Computed values

Crystal & Space group & Case & experiment & Method & Remark & Result \\
\hline
CuPd$_2$Zr & I4/mmm & (110)-plane biaxial strain: -1.5% & - & EAM (force field) & doubtful: it relaxed to a cell whose proportions differ from the given one's by over 8% & average volume per atom 15.8 Å³/atom \\
Pb$_4$S$_2$Se$_3$Zn & R-3m & - & - & PET-OMat-S (machine-learned potential) & without LO-TO splitting & highest Γ-point phonon frequency 228 1/cm \\
Cr2MoCo5 & Cmmm & - & - & WC & doubtful: it includes the strain energy of another functional's geometry & E$_f$ 0.06 eV/atom \\
PSbSc$_2$Ti$_2$ & I4mm & - & - & SevenNet-l3i5 (machine-learned potential) & - & average volume per atom 19.2 Å³/atom \\
BeSe & P-3m1 & in the BeS lattice & - & r2SCAN+D3(BJ) & - & conduction-band effective mass 0.50 mₑ \\
cubic perovskite SrFeO3 & Pm-3m & - & a = 3.85 Å, density = 5.488 g/cm³ (perovskite, from unit-cell volume) & DFT-r2SCAN & - & lattice parameter along the a axis 3.830 Å; crystallographic density D$_x$ 5.659 g/cc; avg. NN distance r$_{NN}$ 2.074 Å \\
F$_7$PbSb & P-1 & - & - & DD-RSH-CAM+SOC & - & calculated energy gap 7.81 eV \\
Ga$_3$NbZr$_4$ & I4/mmm & - & - & MACE-MPA-0 (machine-learned potential) & - & C$_{11}$ 164.7 GPa; C$_{12}$ 82.96 GPa; C$_{13}$ 120.8 GPa; C$_{33}$ 162.6 GPa; C$_{44}$ 60.80 GPa \\
Mg4IrPtAl2 & P-6m2 & -2% biaxial strain in the (0001) plane & - & HSEsol & doubtful & density of states N(E) averaged over approximately E$_F$ ± 0.2 eV 0.292 states/eV per atom \\
BeZnSe2 & Cm & +1.6% uniaxial strain along [010] & - & DFT-HSE06 & - & calculated energy gap 3.50 eV \\
chalcopyrite AlCuS$_2$ & - & (110)-plane biaxial strain: +2% & unstrained AlCuS2 (chalcopyrite, I-42d): refractive index = 2.4 & DFT-PBEsol & - & strong-absorption onset (α = 10 μm⁻¹) 2.846 eV; optical reflectance for 589 nm light 25.01 %; RI at 589 nm 2.997; k at 589 nm 0.110; RI at 193 nm 2.972; k at 193 nm 1.926 \\
LaCrCl2F4 & I4/mmm & +1% biaxial strain in the (001) plane & - & DFT-HSE06 & - & calculated energy gap 4.18 eV \\
FePd$_9$Zn$_2$ & P4/mmm & - & - & MS-B86bl & doubtful: it includes the strain energy of another functional's geometry & E$_f$ -0.26 eV/atom \\
Be$_4$CdTe$_5$ & P3m1 & - & - & DFT-PBEsol & - & average volume per atom 24.3 Å³/atom \\
CaPS$_3$ & R-3 & - & - & PET-OMat-S+D3(BJ) (machine-learned potential) & without LO-TO splitting & highest Γ-point phonon frequency 566 1/cm \\
NiPdPt$_2$Zr$_4$ & P1 & P1-type order, 67% pairs of dissimilar atoms & - & DFT (LDA) & - & density of states N(E) averaged over approximately E$_F$ ± 0.4 eV 0.822 states/eV per atom \\
Co$_3$FeMnNi$_2$Pd & C2/c & - & - & DFT-HSE06 & doubtful: it includes the strain energy of another functional's geometry & E$_f$ -0.25 eV/atom \\
AlAs$_4$GaIn$_3$P & C2 & (100)-plane biaxial strain: -3% & - & PET-MAD-S 1.6 (machine-learned potential) & - & strain energy 12.88 meV per atom; mean in-plane stress (negative in compression) -2.801 GPa \\
HISTi & R3m & - & - & SevenNet-l3i5+D3(BJ) (machine-learned potential) & - & lowest Γ-point phonon frequency excluding acoustic modes (imaginary reported as negative) 136.1 1/cm \\
Co$_2$PtSc & P4/mmm & - & - & DFT-PBEsol & doubtful: it relaxed to a cell whose proportions differ from the given one's by over 8% & C$_{12}$ 168.1 GPa; C$_{13}$ 144.5 GPa; C$_{33}$ 214.8 GPa; C$_{44}$ 110.5 GPa; maximum spin magnetic moment on a single atom 1.385 Bohr magnetons; polycrystalline Poisson's ratio ν (Hill average) 0.319 \\
PbRh$_4$Sc$_2$Zn & R-3m & - & - & DFT-HSE06 & - & density of states N(E) averaged over approximately E$_F$ ± 0.2 eV 0.131 states/eV per atom \\
Sn2GeZnS4 & Pm & - & - & DFT-HSE06 & - & calculated energy gap 1.14 eV \\
Al$_6$As$_3$BiSb$_2$ & C2/m & - & - & DFT-PBEsol & - & average volume per atom 20.9 Å³/atom \\
NiTa$_4$ & I4/m & - & - & DFT-PBEsol & - & average volume per atom 16.4 Å³/atom \\